According to WC, PtNiGeSi (Pmn21) has a density of states within about 0.2 eV of the Fermi level of 0.300 states/eV per atom.
According to DFT (LDA), BaPb3Se4 (Cmmm) (remark: doubtful) has a hole mass (harmonic mean over directions) of 0.136 m_e.
At the DFT (r2SCAN) level, rhombohedral Al$_2$GaBSb$_4$ (R3m) shows a formation energy of 0.02 eV per atom.
At the DFT (r2SCAN) level, monoclinic Zn$_5$CdSSe$_5$ (Pm) (in the unit cell of MgZn$_5$SSe$_5$) (remark: without LO-TO splitting) shows a highest zone-center phonon of 306 cm⁻¹.
At the r2SCAN+D3(BJ) level, Cu2SbNS8 (C2) shows a lowest optical phonon at the zone centre (negative if imaginary) of 39.98 cm⁻¹.
At the hybrid DFT (HSE06) level, CsLaTeSe (R3m) shows a calculated band gap of 2.46 eV.
At the PET-MAD-S 1.6 (machine-learned potential) level, RbN3 (R-3m) shows a volume of 23.7 Å³ per atom.
As measured, unstrained AgAlSe2 (I-42d) has a band gap of 2.55 eV. According to GW (G₀W₀@HSE06), AgAlSe2 (P3m1) (+1.5% uniaxial strain along [1-100], other dimensions held) has a calculated band gap of 2.18 eV.
At the rMS-RPBEl level, V4SiTe8 (F-43m) shows a density of states within about 0.4 eV of the Fermi level of 0.477 states/eV per atom, a spin polarisation near the Fermi level of -33.19 % and a largest spin moment on one atom of 1.156 μB.
At the PBEsol+DMFT level, tetragonal Mn$_3$V$_2$Hf (P4/mmm) shows a largest lasting moment of a d shell in the paramagnet of 0.850 μB, a largest instantaneous moment of a d shell of 2.221 μB and a mass enhancement of the quasiparticles of 1.721.
At the rVV10 level, trigonal W$_3$HfSe$_7$Te (P3m1) shows a formation energy of -0.51 eV per atom.
According to r2SCAN+SOC, orthorhombic Al$_2$ZnNiIr$_2$Zr$_3$ (Amm2) has a density of states within about 0.2 eV of the Fermi level of 0.577 states/eV per atom.
Experimentally, V2Ta (Fd-3m) has a volume of 15.29 Å³/atom (diffraction). At the DFT (LDA) level, tetragonal V$_2$Ta (I4/mmm) shows a volume of 14.2 Å³ per atom.
At the PET-OMat-S (machine-learned potential) level, trigonal Ga$_2$NiRh$_3$ (P-3m1) shows a lowest optical phonon at the zone centre (negative if imaginary) of 112.0 cm⁻¹.
At the hybrid DFT (HSE06) level, rhombohedral Al$_3$GaAsSb$_3$ (R3m) shows a lowest optical phonon at the zone centre (negative if imaginary) of 44.10 cm⁻¹.
According to DFT-PBEsol, chalcopyrite MgSiAs$_2$ (-3% (110) biaxial strain) (remark: without LO-TO splitting) has a highest zone-center phonon of 407 cm⁻¹.
At the SCAN level, tetragonal VTiC$_2$ (P4/mmm) (remark: doubtful: it includes the strain energy of another functional's geometry) shows an energy of mixing from TiC and VC in the Fm-3m structure of 14.72 meV/atom.
At the WC level, orthorhombic Sn$_4$Ag (Ccce) (remark: doubtful) shows a density of states within about 0.2 eV of the Fermi level of 0.480 states/eV per atom.
According to hybrid DFT (HSE06), tetragonal ZnAu$_2$GeS$_4$ (I-42m) has a calculated smallest direct gap of 0.749 eV and a hole mass (harmonic mean over directions) of 0.265 m_e.
According to GFN1-xTB (tight binding), rhombohedral Ga$_3$InPAs$_3$ (R3m) (+3% strain applied along the [1-100] axis) has an energy relative to the unstrained cell of 5.069 meV/atom and a uniaxial stress, positive in tension of 2.279 GPa.
According to TASK, trigonal Nb$_2$LiNaS$_4$ (P-3m1) has a calculated smallest direct gap of 1.754 eV.
At the DFT (LDA) level, monoclinic HfSi$_3$O$_8$ (C2/m) shows a volume of 8.8 Å³ per atom.
At the rVV10 level, Ga3AlP3N (Pmm2) shows a density of states within about 0.4 eV of the Fermi level of 0.019 states/eV per atom.
At the vdW-DF2 level, CaMg2Ag2 (I4/mmm) shows a lowest optical phonon at the zone centre (negative if imaginary) of 70.49 cm⁻¹.
At the DFT (r2SCAN) level, triclinic GaCaBa (P-1) shows a lattice constant a of 3.931 Å, a lattice constant b of 7.662 Å, a lattice constant c of 7.733 Å, a density of 3.789 g/cm³, a mean distance to the nearest neighbour of 3.206 Å and a mean distance from Ga to its 11 nearest neighbours of 3.411 Å.
At the WC level, triclinic CdZn$_3$Mg$_2$O$_6$ (P1) shows a volume of 12.6 Å³ per atom.
According to DFT (r2SCAN), trigonal SnIr$_2$MnSc$_2$ (P-3m1) has a density of 10.39 g/cm³, a mean distance to the nearest neighbour of 2.751 Å, a lattice constant a of 4.613 Å, a lattice constant c of 5.621 Å and a mean distance from the Ir site to its 14 nearest neighbours of 3.035 Å.
According to DFT-PBEsol, tetragonal ordered Hf$_{0.5}$Zr$_{1.5}$Hg (P4mm) (in the unit cell of HfZr$_3$Pt$_2$) has a density of states within about 0.2 eV of the Fermi level of 1.014 states/eV per atom.
According to DFT-PBEsol, Cd2Mg3S2Te3 (R3m) (+2% biaxial strain in the (0001) plane) has a calculated smallest direct gap of 0.718 eV.
According to SG4, tetragonal Ti$_2$N$_2$S (I4/mmm) has a bulk modulus of 145 GPa.
At the DFT (r2SCAN) level, monoclinic GaRbGeBr$_2$Cl$_4$ (C2) shows a volume of 31.8 Å³ per atom.
At the DFT-PBEsol level, trigonal MoBaAsO$_6$ (P312) (remark: doubtful) shows a formation energy of -2.06 eV per atom.